{"formula": "InVP2Br2", "sg": "Pm", "xc": "PBE+D3(BJ)", "calculated lowest direct band-gap energy E_dir [eV]": 0.447}
{"formula": "hexagonal gallium phosphide", "case": "+3% (11-20) biaxial strain", "xc": "PBE+D3(BJ)", "calculated lowest direct band-gap energy E_dir [eV]": 1.074, "expt.": "GaP (P63mc): band gap = 2.19 eV (nanostructure, film, 10 K, photoluminescence excitation)"}
{"formula": "In5AlP6", "sg": "Cm", "case": "[001] axis strained uniaxially by +3%", "xc": "RPBE", "calculated lowest direct band-gap energy E_dir [eV]": 0.942}
{"formula": "zinc-blende ZnS", "xc": "r2SCAN", "calculated lowest direct band-gap energy E_dir [eV]": 2.711, "expt.": "band gap = 3.6 eV (β, 0 K)"}
{"formula": "W2MoS5Se", "case": "sheet, -1% uniaxial strain along a shortest lattice vector", "xc": "GLLB-SC", "calculated lowest direct band-gap energy E_dir [eV]": 2.431}
{"formula": "Sr3CdPtO6", "sg": "R-3c", "case": "lattice parameters set to Sr3MgPtO6 values", "xc": "HSE06@PBE", "calculated lowest direct band-gap energy E_dir [eV]": 4.064}
{"formula": "Mg5S3Se2", "sg": "R3m", "xc": "LDA", "calculated lowest direct band-gap energy E_dir [eV]": 2.701}
{"formula": "ordered GeS0.25Se0.75", "sg": "Pmm2", "xc": "rev-vdW-DF2", "calculated lowest direct band-gap energy E_dir [eV]": 0.679}